Computed values

SnZr2Sc (P4/mmm) by r2SCAN → volume 22.3 Å³ per atom
HfAsSe (Immm) by r2SCAN+rVV10 → volume 19.9 Å³ per atom
Cd4SiS6 (Cc) by HSE06 → volume 23.7 Å³ per atom [observed: volume 22.78 Å³/atom (diffraction)]
Ti7Cr8YF48 (P-1) by r2SCAN+U → density 3.47 g/cm³, energy above competing phases 12 meV/atom
Bi2TeS2 (R3m) by r2SCAN+rVV10 → net magnetic moment 0.00 μB per atom
ReBaN3 (C2/c) by r2SCAN → shear modulus 24 GPa, Young's modulus 63 GPa
Na2BeSnS4 (I-4), (100) surface by r2SCAN → surface energy 0.39 J/m²
CdCuAgSiSe4 (I-4) by r2SCAN+rVV10 → density 5.52 g/cm³, energy above competing phases 18 meV/atom, cohesive energy 3.45 eV/atom
Pd7Ca3B2 (R-3m) by r2SCAN → shear modulus 48 GPa, Young's modulus 126 GPa
GaGeO3 (P-31m) by r2SCAN → electronic permittivity by r2SCAN 3.71
Sc3IrO (Cmcm), (110) surface by r2SCAN+rVV10 → surface energy 1.60 J/m²
CdCaO2 (P4/mmm) by r2SCAN+rVV10 → volume 13.2 Å³ per atom
BeCdSe2 (Pna21), Fe_Be by the study of a defect in HSE06 (with r2SCAN's lattice and size correction) → defect's donor level by HSE06, below the conduction-band bottom 2.29 eV, defect's deepest level by HSE06, from the nearer band edge 0.51 eV
PaCsO3 (Pm-3m), ion: Cu, by: interstitial, directions: 1 by a search for hops corrected in HSE06 (with a learned potential, which alone relaxed some or all structures) → migration barrier for interstitial Cu along the easiest path, by HSE06 1.245 eV
Y5Mg24 (I-43m) by r2SCAN → density 2.41 g/cm³, energy above competing phases 10 meV/atom, cohesive energy 2.19 eV/atom, states at Fermi level 0.62 per eV per atom
AgLaSi2 (Cmcm), neutral V_La, under lanthanum-rich conditions by PBEsol → formation energy 4.46 eV
Ni7Mn (P4/mmm), elements: metals by r2SCAN → energy of the cheapest swap of two unlike atoms 0.03 eV
CrB-type ZrSi by PBEsol → bulk modulus 153 GPa
MnMg15S16 (Im-3m) by r2SCANh → calculated band gap 3.53 eV
In8Ag8OTe15 (C2) by r2SCAN → density 5.92 g/cm³, energy above competing phases 53 meV/atom, cohesive energy 2.86 eV/atom
HfTi3N (C2/m), slab: large by RPBE (remark: −1.22 eV and −0.95 eV on other faces) → adsorption energy of H by RPBE -1.237 eV
Rb2Ga2Sb2O7 (P-3m1) by r2SCAN → formation energy -1.85 eV per atom
ordered Ga0.5Al0.5N (Pna21) by HSE06 → calculated band gap 4.39 eV
NaTiTaSi2O12S (Cc) by HSE06 → calculated least direct gap 5.15 eV